{"formula": "KFeSe2", "sg": "C2/c, #15", "case": "biaxially strained by -1.5% in the (001) plane", "xc": "LDA", "directionally averaged hole effective mass (harmonic mean) [m_0]": 0.908, "largest single-site spin moment (m_max) [Bohr magnetons]": 2.922, "measured": "unstrained KFeSe2 (C2/c): ordered moment = 3 μB (for Fe, moment perpendicular to chain)"}
{"formula": "Sn2SSe3", "sg": "P-3m1, #164", "case": "biaxially strained by -1% in the (0001) plane", "xc": "LDA", "directionally averaged hole effective mass (harmonic mean) [m_0]": 0.502}
{"formula": "Zn2SSe", "sg": "P3m1", "case": "-1.2% biaxial strain in the (0001) plane", "xc": "PBEsol", "directionally averaged hole effective mass (harmonic mean) [m_0]": 0.363, "strain energy [meV atom⁻¹]": 3.131, "mean biaxial stress (tension positive) [GPa]": -1.791}
{"formula": "Ga3AlN4", "sg": "P3m1, #156", "case": "biaxially strained by +1% in the (0001) plane", "xc": "GLLB-SC", "directionally averaged hole effective mass (harmonic mean) [m_0]": 0.547}
{"formula": "CaNb2O6", "sg": "Fm-3m", "xc": "LDA", "remark": "doubtful", "directionally averaged hole effective mass (harmonic mean) [m_0]": 1.474}
{"formula": "pyrochlore La2Ti2O7", "sg": "Fd-3m", "xc": "PBE", "remark": "doubtful", "directionally averaged hole effective mass (harmonic mean) [m_0]": 0.658}
{"formula": "tetragonal PbTiO3", "sg": "P4mm, #99", "case": "+3% uniaxial strain parallel to [001]", "xc": "PBEsol", "directionally averaged hole effective mass (harmonic mean) [m_0]": 0.490, "strain energy [meV atom⁻¹]": 0.329, "uniaxial stress (tension positive) [GPa]": 0.329}
{"formula": "NiH2O2", "case": "isolated sheet", "xc": "LDA+U", "directionally averaged hole effective mass (harmonic mean) [m_0]": 1.065, "largest single-site spin moment (m_max) [Bohr magnetons]": 1.690}
{"formula": "B4PAsSb2", "sg": "P3m1", "xc": "PBE", "directionally averaged hole effective mass (harmonic mean) [m_0]": 0.318}
{"formula": "pyrophanite (MnTiO3)", "case": "+2% uniaxial strain parallel to [0001]", "xc": "PBEsol", "directionally averaged hole effective mass (harmonic mean) [m_0]": 2.184, "largest single-site spin moment (m_max) [Bohr magnetons]": 4.149, "strain energy [meV atom⁻¹]": 2.291, "uniaxial stress (tension positive) [GPa]": 3.745, "measured": "unstrained MnTiO3 (R-3): ordered moment = 4.529 μB (for Mn, 5 K, neutron powder diffraction)"}
{"formula": "Pb3HfZr2O9", "sg": "Cmmm, #65", "xc": "SCAN", "remark": "doubtful", "directionally averaged hole effective mass (harmonic mean) [m_0]": 1.909}
{"formula": "MgZnAl4O8", "sg": "F-43m, #216", "case": "biaxially strained by +0.75% in the (001) plane", "xc": "PBE", "remark": "doubtful", "directionally averaged hole effective mass (harmonic mean) [m_0]": 1.060}
{"formula": "MgZn6O7", "sg": "Imm2, #44", "case": "biaxially strained by +2% in the (001) plane", "xc": "r2SCAN+D4", "directionally averaged hole effective mass (harmonic mean) [m_0]": 0.679}
{"formula": "Ga2Al5As7", "sg": "C2, #5", "case": "under biaxial strain of +3% in the (100) plane, other dimensions fixed", "xc": "PBE", "directionally averaged hole effective mass (harmonic mean) [m_0]": 0.155}
{"formula": "CSi3O8", "sg": "P3m1, #156", "xc": "r2SCAN", "remark": "doubtful", "directionally averaged hole effective mass (harmonic mean) [m_0]": 1.341}
{"formula": "Ba2ScNbO6", "sg": "P4/mmm, #123", "case": "biaxially strained by -3% in the (001) plane", "xc": "optB88-vdW", "remark": "doubtful", "directionally averaged hole effective mass (harmonic mean) [m_0]": 1.626}
{"formula": "matlockite PbFCl", "xc": "LDA", "remark": "doubtful", "directionally averaged hole effective mass (harmonic mean) [m_0]": 0.887}
{"formula": "Ca2AsH", "sg": "P-6m2, #187", "case": "at p = 6 GPa", "xc": "LDA", "directionally averaged hole effective mass (harmonic mean) [m_0]": 0.951}
{"formula": "3R-MoSe2", "sg": "R3m", "xc": "LDA (VWN)", "directionally averaged hole effective mass (harmonic mean) [m_0]": 0.893, "measured": "MoSe2 (phase not stated): hole mass = 0.67 m_e (monolayer, spin-resolved, lighter of two spin-split valence bands)"}
{"formula": "perovskite RbMnF3", "case": "biaxially strained by -2% in the (001) plane", "xc": "PBEsol", "remark": "doubtful", "directionally averaged hole effective mass (harmonic mean) [m_0]": 2.653}
{"formula": "InGa3O6", "sg": "R3, #146", "case": "biaxially strained by +3% in the (0001) plane", "xc": "LDA", "directionally averaged hole effective mass (harmonic mean) [m_0]": 1.786, "strain energy [meV atom⁻¹]": 23.56, "mean biaxial stress (tension positive) [GPa]": 12.32}
{"formula": "Cu4In3AlO8", "sg": "P2/m", "xc": "WC", "remark": "doubtful", "directionally averaged hole effective mass (harmonic mean) [m_0]": 1.506}
{"formula": "YNbO4", "sg": "Cmmm", "xc": "PBE", "directionally averaged hole effective mass (harmonic mean) [m_0]": 2.374}
{"formula": "ZrBr4", "sg": "P2/c, #13", "case": "biaxially strained by +1.5% in the (001) plane", "xc": "r2SCAN+D3(BJ)", "remark": "doubtful", "directionally averaged hole effective mass (harmonic mean) [m_0]": 1.649}